{"formula": "AlBGa4N6", "sg": "R3, rhombohedral", "case": "at 4 gigapascals", "xc": "PBEsol", "remark": "without LO-TO splitting", "highest zone-center phonon [cm⁻¹]": 799}
{"formula": "Ruddlesden-Popper O4Sr2Ti", "case": "+0.5% biaxial strain parallel to (110)", "xc": "PBEsol", "remark": "without LO-TO splitting", "highest zone-center phonon [cm⁻¹]": 550, "observed": "unstrained O4Sr2Ti (I4/mmm): highest zone-centre phonon = 578 cm⁻¹ (powder, Raman)"}
{"formula": "3C-CSi", "case": "-0.5% biaxial strain parallel to (111)", "xc": "EDIP (force field)", "remark": "without LO-TO splitting", "highest zone-center phonon [cm⁻¹]": 1100, "observed": "unstrained CSi (3C (zinc blende), F-43m): highest zone-centre phonon = 797.5 cm⁻¹ (292 K, FTIR reflectance)"}
{"formula": "Cu2InMgZr8", "sg": "I4/mmm, tetragonal", "xc": "PBEsol", "remark": "without LO-TO splitting", "highest zone-center phonon [cm⁻¹]": 253}
{"formula": "Ge3Sn2", "sg": "Imma, orthorhombic", "xc": "PET-OMAD-S (machine-learned potential)", "remark": "without LO-TO splitting", "highest zone-center phonon [cm⁻¹]": 240}
{"formula": "AlCa2Ga", "sg": "Cmcm, orthorhombic", "xc": "HSE06", "remark": "without LO-TO splitting", "highest zone-center phonon [cm⁻¹]": 310}
{"formula": "AlCoMoW", "sg": "F-43m, cubic", "xc": "r2SCAN", "remark": "without LO-TO splitting", "highest zone-center phonon [cm⁻¹]": 328}
{"formula": "PtSiZn", "sg": "F-43m, cubic", "xc": "PET-MAD-S 1.6 (machine-learned potential)", "remark": "without LO-TO splitting", "highest zone-center phonon [cm⁻¹]": 223}
{"formula": "CaB2HfO6", "sg": "R-3c", "case": "-1.2% biaxial strain in the (0001) plane", "xc": "PBEsol", "remark": "without LO-TO splitting", "highest zone-center phonon [cm⁻¹]": 1251}
{"formula": "Al2PdRu", "sg": "Fm-3m, cubic", "case": "fixed Hf2RuPd cell", "xc": "PET-OMAD-S (machine-learned potential)", "remark": "without LO-TO splitting", "highest zone-center phonon [cm⁻¹]": 194}
{"formula": "GaN2Y", "sg": "R3m, rhombohedral", "xc": "r2SCAN", "remark": "without LO-TO splitting", "highest zone-center phonon [cm⁻¹]": 704}
{"formula": "Ba2GeO6Ti", "sg": "Fm-3m, cubic", "xc": "rigid-ion Morse (force field)", "remark": "without LO-TO splitting", "highest zone-center phonon [cm⁻¹]": 785}
{"formula": "Ga4InSb5", "sg": "R3m, rhombohedral", "case": "at 1.5 gigapascals", "xc": "PBEsol", "remark": "without LO-TO splitting", "highest zone-center phonon [cm⁻¹]": 223}
{"formula": "C3Nb3Ta", "sg": "R3m, rhombohedral", "xc": "PBEsol", "remark": "without LO-TO splitting", "highest zone-center phonon [cm⁻¹]": 688}
{"formula": "V3MoS5Se3", "sg": "P3m1", "case": "on the lattice of W3MoS5Se3", "xc": "r2SCAN+D3(BJ)", "remark": "without LO-TO splitting", "highest zone-center phonon [cm⁻¹]": 461}
{"formula": "AlCuPt", "sg": "Imm2, orthorhombic", "xc": "EAM (force field)", "remark": "doubtful: it relaxed to a cell whose proportions differ from the given one's by over 8%; without LO-TO splitting", "highest zone-center phonon [cm⁻¹]": 285}